Crystal & Symmetry & System & Functional & Remark & IP [eV] & experimental value \\
\hline
ScGaN2 & Fd-3m & (001) surface, 10.9 Å film & DFT-PBE & - & 4.26 & - \\
B3 TiC & - & (110) surface, slab thickness = 8.4 Å & DFT-PBEsol & - & 3.49 & - \\
γ-KNO3 & - & (11-20) surface, slab thickness = 11.0 Å & PBE+D3 & - & 5.99 & - \\
Al3PAs2 & I-4m2, #119 & (100) surface, slab thickness = 4.0 Å & DFT-HSE06 & - & 6.18 & - \\
Li4NH & I41/a & (110) surface, 5.1 Å film & DFT-PBEsol & - & 3.35 & - \\
BaSeO3 & P2_1/m, #11 & (100) surface, slab thickness = 8.9 Å & DFT-PBEsol & - & 5.01 & - \\
Ge5SiAsP5 & - & neutral As on the P site (site 3 of 5) in a sheet, simulation box of 36 atoms & DFT-r2SCAN & doubtful & 5.92 & - \\
Sb2Se3 & Pnma, #62 & 2D sheet, 3L & PBE+D3(BJ) & - & 4.96 & Sb2Se3 (orthorhombic, Pbnm setting, Pnma): ionisation energy 5.13 eV ((100) face, XPS valence band edge and secondary electron cut-off) \\